DFT results

| compound | space group | system | theory | volume [Å³/atom] | expt. |
|---|---|---|---|---|---|
| Cu2SiTe2Se | Cmc21 | - | r²SCAN | 24 | - |
| orthorhombic Tl2Ni2O7 | Imma | - | r2SCAN+U | 11 | - |
| orthorhombic BaTiTeO6 | Pmc21 | - | r2SCAN+rVV10 | 13 | - |
| triclinic ScAsS4 | P-1 | - | HSE | 27 | - |
| monoclinic In2Ga2SnTe4 | C2 | - | r2SCAN+rVV10 | 33 | - |
| tetragonal Ba3Si4C2 | I4/mcm | - | r2SCAN+rVV10 | 27 | - |
| SrZnGaSi5As2 | P3m1 | - | r²SCAN | 22 | - |
| monoclinic Pr8Ni4O17 | C2 | - | r²SCAN | 13 | - |
| Sc2S3 | Fddd | - | HSE | 21 | - |
| triclinic Hf7ZrO16 | P-1 | - | r²SCAN | 12 | - |
| CrGeO3 | P-31m | - | r²SCAN | 12 | - |
| ZnCrO4 | Cmcm | - | r²SCAN | 12 | - |
| trigonal Li3CaMg2C3P3 | P-3m1 | - | GGA-PBEsol | 16 | - |
| BeP | Pbca | - | r2SCANh | 13 | - |
| GdYAl2O6 | Pmn21 | - | r²SCAN | 10 | - |
| rhombohedral Hf4C3 | R-3m | - | r²SCAN | 14 | - |
| monoclinic PbAs2Po4 | C2/m | - | r2SCAN+rVV10 | 33 | - |
| tetragonal ScMnRh2 | P4/mmm | - | r²SCAN | 15 | - |
| cubic Na6GaH8 | Fm-3m | - | GGA-PBEsol | 14 | - |
| orthorhombic SrAg2SiS4 | I222 | - | r2SCANh | 22 | - |
| monoclinic InAl4N5 | Cc | - | HSE | 11 | - |
| tetragonal CaSnTe2 | P4/mmm | - | r2SCAN+rVV10 | 32 | - |
| cubic Cs2RbBiTe3 | P213 | - | r2SCAN+rVV10 | 47 | - |
| orthorhombic Cu2SiTe3 | Pnma | - | HSE | 27 | - |
| LiCaN | P21/c | - | r²SCAN | 14 | - |
| Sr8Be2GeSi5B4O28 | P1 | no spin | r²SCAN | 12 | - |
| hexagonal Y3AlN2 | P63/mmc | - | rev-vdW-DF2 | 18 | - |
| CuTiF6 | P2/c | - | r2SCAN+U+rVV10 | 12 | - |
| hexagonal NaBi2 | P6/mmm | - | r2SCAN+rVV10 | 31 | - |
| tetragonal LaBiV2O8 | I-4 | - | r²SCAN | 13 | - |
| cubic SnSe | P213 | - | r²SCAN | 29 | SnSe (Fm-3m): volume = 27.27 Å³/atom (diffraction) |
| cubic Zr3ON3 | I-43m | - | r²SCAN | 14 | - |